Calculations on Al2Mg3O6 (space group R3m) (at 12 GPa) with rigid-ion Morse (force field) yield an atomic volume of 9.9 Å3/atom.
With GGA-PBEsol, we obtain for an ultrathin sheet of VS2 (under an in-plane biaxial strain of +2.4%) (remark: doubtful) a magnetic moment per atom of 0.08 μB/atom.
Calculations on a sheet of Hf3S4Se2 (-0.5% uniaxial strain in its plane, at right angles to a shortest lattice vector) with SevenNet-0 (machine-learned potential) yield an energy relative to the unstrained structure of 0.169 meV atom⁻¹ and a uniaxial stress as force per unit width (positive for tension) of -0.277 N/m.
With Stillinger-Weber (force field), we obtain for ZnHgSeTe (space group R3m) a compression modulus of 53 GPa.
Calculations on Sr2CP2Cl2 (space group C2/m) (-1% biaxial strain in the (001) plane) with PET-OMat-S+D3(BJ) (machine-learned potential) (remark: without LO-TO splitting) yield a highest Γ-point phonon frequency of 1309 cm-1.
With GGA-PBE, we obtain for AlRh2Ti (space group P4/mmm) a lowest zone-center optical phonon frequency (negative if imaginary) of 106.2 cm-1.
Calculations on Zr2TiHfO8 (space group I-42m) (+0.75% biaxial strain parallel to (110)) with GGA-PBE yield a lattice strain Δd/d_0 of the (110) planes of -0.984 %.
Calculations on cubic TiPbO3 (space group Pm-3m) (relaxed from Pm-3m) with GGA-PBE (remark: without LO-TO splitting) yield a highest Γ-point phonon frequency of 462 cm-1. When TiPbO3 (tetragonal perovskite, P4mm) is measured, the highest zone-centre phonon is 626.8 cm⁻¹ (ceramic, 300 K, unpolarised Raman).
With LAK, we obtain for MoTiHf2N4 (space group P4mm) a DOS near E_F (about ±0.2 eV) of 0.461 states/eV per atom.
With GGA-PBEsol, we obtain for NiIrMnNb (space group Pmm2) (uniaxial strain ε = +1% along [100]) a magnetic moment per atom of 0.00 μB/atom.
With PET-OMat-S (machine-learned potential), we obtain for ZnGeO3 ilmenite a polycrystalline shear modulus in the Voigt-Reuss-Hill approximation of 49.48 GPa, a Young's modulus (Voigt–Reuss–Hill average) of 134.8 GPa, a C11 of 322.8 GPa, a C12 of 140.2 GPa, a C13 of 81.43 GPa and a C33 of 241.5 GPa.
Calculations on Pb3S2Se (space group P-3m1) with PET-OMAD-S (machine-learned potential) (remark: without LO-TO splitting) yield a highest Γ-point phonon frequency of 205 cm-1.
Calculations on YH2F (space group P4/mmm) (at 6 GPa) with GGA-PBEsol yield an a-axis lattice constant of 4.049 angstrom, a c of 4.216 angstrom, a calculated density of 2.641 g/cc, a mean NN distance of 2.045 angstrom, a minimum first-shell distance around H of 2.025 angstrom and a longest H bond length in the first coordination shell of 2.025 angstrom.
With HSE06, we obtain for chlorargyrite (AgCl) a calculated band gap of 2.40 eV. As measured, it has a band gap of 3.2 eV (298 K).
Calculations on HfZrO4 (space group Pmmn) with vdW-DF2 (remark: doubtful: the differences between the cells may be largely numerical noise or rounding) yield an effective mass of electrons of 0.99 m0.
With GGA-PBEsol, we obtain for GeZr4O10 (space group I4/mmm) a calculated density of 6.261 g/cc, a mean NN distance of 2.168 angstrom, an a-axis lattice constant of 3.551 angstrom, a c of 25.13 angstrom and a mean distance between the germanium site and the 8 closest atoms of 2.139 angstrom.
With MACE-MPA-0+D3(BJ) (machine-learned potential), we obtain for HgCd2S3 (space group Imm2) (-2.25% (001) biaxial strain, out-of-plane dimension fixed) a lowest zone-center optical phonon frequency (negative if imaginary) of 21.89 cm-1.
With PET-OMat-S (machine-learned potential), we obtain for In9Ni2K (space group P6/mmm) (+2% biaxial strain parallel to (11-20)) an atomic volume of 25.5 Å3/atom. As measured, unstrained In9Ni2K (P6/mmm) has a volume of 23.64 Å³/atom (293 K, diffraction).
Calculations on Ni2PAs (space group P-6m2) (+1% biaxial strain parallel to (0001)) with PET-OMAD-S (machine-learned potential) yield an atomic volume of 13.2 Å3/atom.
Calculations on wurtzite GaN (space group P63mc) with GGA-PBEsol yield a compression modulus of 189 GPa. Measurements on it find a bulk modulus of 188 GPa (hexagonal).
With GGA-PBEsol, we obtain for rock-salt PbS a calculated band gap of 0.31 eV. Experiment gives PbS (Fm-3m) a band gap of 0.41 eV (bulk).
With MACE-MPA-0+D3(BJ) (machine-learned potential), we obtain for Nb2Pd3Se8 (space group Pbam) (-2.4% biaxial strain parallel to (010)) an energy relative to the unstrained structure of 6.854 meV atom⁻¹ and a mean biaxial stress (tension positive) of -2.076 GPa.
Calculations on Ir6AgNi (space group P-6m2) with vdW-DF-C09 (remark: doubtful: it includes the strain energy of another functional's geometry) yield a heat of formation of 0.35 eV/atom.
Calculations on Cd2Zn2Se3Te (space group Pmm2) with GGA-PBE yield an atomic volume of 28.0 Å3/atom.
With GGA-PBE, we obtain for InAl3O6 (space group R-3) an atomic volume of 9.8 Å3/atom.
Calculations on TiS (space group P63/mmc) (-1% uniaxial strain along [0001]) with GGA-PBE yield a DOS near E_F (about ±0.2 eV) of 0.652 states/eV per atom, a Fermi-surface average of v_F of 2.736 10⁵ m/s, an energy relative to the unstrained structure of 1.182 meV atom⁻¹ and a stress along the uniaxial loading direction (positive for tension) of -2.287 GPa.
With PET-OMAD-S (machine-learned potential), we obtain for GeSi2C3 (space group C2/m) a heat of formation of 0.49 eV/atom.
With GGA-PBEsol, we obtain for TaSbO5 (space group Pm) (+1.2% uniaxial strain along [010]) a stress along the uniaxial loading direction (positive for tension) of 6.484 GPa.
Calculations on Se (space group C2/m) (at 1.5 GPa) with r²SCAN yield an a-axis lattice constant of 6.833 angstrom, a lattice constant b of 3.781 angstrom, a c of 5.192 angstrom, a calculated density of 5.869 g/cc, a mean NN distance of 2.636 angstrom and a minimum first-shell distance around Se of 2.613 angstrom. Experimentally, Se (hexagonal-rhombohedral, P3121) at ambient pressure has a density of 4.792 g/cm³ (293 K).
With PW91, we obtain for an ultrathin sheet of SnGeSe2 (under an in-plane biaxial strain of +2.4%) (remark: doubtful) an effective mass of electrons of 0.23 m0.
With LDA, we obtain for hexagonal NiMg2 (+2.4% (10-10) biaxial strain, out-of-plane dimension fixed) a DOS near E_F (about ±0.4 eV) of 0.522 states/eV per atom.
Calculations on SnVGe2 (space group P-4m2) (on the lattice of SnSiGe2) with LDA yield a magnetic moment per atom of 0.19 μB/atom.